Calculated properties

Within DFT (r2SCAN), Rb2TiTeO6 (R3) is found to have a density of 4.62 g/cm³, an energy above competing phases of 9 meV/atom and a cohesive energy of 4.62 eV/atom.

Within DFT (r2SCAN), La4Cu2O (I4/mmm) is found to have a shear modulus of 22 GPa and a Young's modulus of 60 GPa.

Within r2SCAN+rVV10, a Cd2TeS(110) slab (P-4m2) is found to have a surface energy of 0.48 J/m².

KSbO3 (R-3) was studied in hybrid DFT (HSE06), where its calculated least direct gap equals 4.56 eV and its calculated band gap with spin-orbit coupling equals 4.38 eV.

Ta6Si5 (Ibam) was studied in DFT (r2SCAN), where its plasma energy in r2SCAN equals 2.70 eV, its resistivity at 300 K of a square wire 8 nm wide in r2SCAN equals 83.1 μΩ cm, its phonon-limited resistivity at 77 K by Ziman's formula in r2SCAN equals 16.59 μΩ cm, its Drude lifetime of the electrons at 300 K in r2SCAN equals 6.9 fs, its rise of the phonon-limited resistivity with temperature at 300 K in r2SCAN equals 0.363 % per K and its ratio of the highest to the lowest resistivity by direction equals 2.25.

BaPd2In3 (Cmcm) was studied in DFT (r2SCAN), where its resistivity at 300 K of a square wire 8 nm wide in r2SCAN, with any correction for spin-orbit coupling equals 62.7 μΩ cm, its Drude lifetime of the electrons at 300 K equals 9.0 fs, its phonon-limited resistivity at 77 K by Ziman's formula in r2SCAN, with any correction for spin-orbit coupling equals 8.98 μΩ cm, its plasma energy in r2SCAN equals 3.59 eV, its rise of the phonon-limited resistivity with temperature at 300 K in r2SCAN, with any correction for spin-orbit coupling equals 0.343 % per K and its ratio of the highest to the lowest resistivity by direction in r2SCAN, with any correction for spin-orbit coupling equals 1.24.

Measurements on MgF2 (P42/mnm) find a volume of 10.73 Å³/atom (diffraction). Within DFT (r2SCAN), MgF2 (Pa-3) is found to have a volume of 10.0 Å³ per atom.

LiBa2AlSi2 (Ibam) was studied in r2SCAN+rVV10, where its energy of formation equals -0.49 eV per atom.